PBEsol predicts that wurtzite gallium nitride ((10-10) plane strained biaxially by -2%) (remark: without LO-TO splitting) has a highest zone-center phonon of 708 cm⁻¹. In experiments on unstrained GaN (P63mc), the highest zone-centre phonon is 692 cm⁻¹ (300 K, inelastic x-ray scattering).
PET-OMat-S (machine-learned potential) gives Be3ZnSe4 (P-43m) (external pressure of 5 GPa) (remark: without LO-TO splitting) a highest zone-center phonon of 580 cm⁻¹.
rVV10 predicts that Sn3GeSe4 (Pm) (-1.5% uniaxial strain along [010]) (remark: without LO-TO splitting) has a highest zone-center phonon of 192 cm⁻¹.
PBEsol gives SrPbMgO2ICl (Cm) (remark: without LO-TO splitting) a highest zone-center phonon of 595 cm⁻¹.